DFT results

formula  symmetry  system  theory  intraband plasma energy ħω_p [eV]  measured
Li3CuS8  R-3  -  r2SCAN, from the optical spectrum  3.25  -
CuS  No. 216  -  r2SCAN, from the optical spectrum  5.88  CuS (P63/mmc): plasma energy 4.02 eV (nanostructure, Drude fit)
In2Sc3Te6  No. 12  -  r2SCAN+rVV10, from the optical spectrum  2.10  -
Nb2ON2F  No. 2  -  r2SCAN, from the optical spectrum  2.41  -
Mg2Al3Si5  P4/mmm  -  r2SCAN, from the optical spectrum  10.80  -
TiZr2S3Br3  No. 59  wavelength: 633, thickness: 10  r2SCAN+rVV10, from the optical spectrum  2.89  -
Nb3SrO8  No. 38  -  r2SCAN, from the optical spectrum  2.67  -
Ti8C3N5  R-3m  -  r2SCAN, from the optical spectrum  6.10  -